First-principles data

formula  symmetry  case  method  remark  highest Γ-point phonon frequency [cm⁻¹]  observed
zinc-blende SiGe  F-43m  -  GFN1-xTB (tight binding)  without LO-TO splitting  332  Si0.5Ge0.5 (diamond-type random alloy, Fd-3m): highest zone-centre phonon 490 cm⁻¹ (film, 300 K, Raman scattering)
layered LiCoO2  -  +1.5% biaxial strain in the (0001) plane, other dimensions held  DFT (PBEsol)  without LO-TO splitting  570  unstrained LiCoO2 (rhombohedral layered, R-3m): highest zone-centre phonon 595 cm⁻¹ (Raman spectroscopy)
RuAl  Pm-3m, No. 221  on the lattice of RuSi  PW91  without LO-TO splitting  346  -
beta-brass (CuZn)  Pm-3m, No. 221  +1% biaxial strain in the (111) plane  SevenNet-0 (machine-learned potential)  without LO-TO splitting  187  -
SrWS4  I4_1/a, No. 88  -  DFT (PBEsol)  without LO-TO splitting  474  -
3R-CuGaO2  -  +3.6% uniaxial strain along [0001]  DFT (PBEsol)  without LO-TO splitting  650  unstrained CuGaO2 (rhombohedral delafossite, R-3m): highest zone-centre phonon 729 cm⁻¹ (Raman spectroscopy)
ordered Ga0.5Al0.5N  R3m, No. 160  -  DFT (PBEsol)  without LO-TO splitting  778  -
NbW3  Pm-3m  -  DFT (PBEsol)  without LO-TO splitting  227  -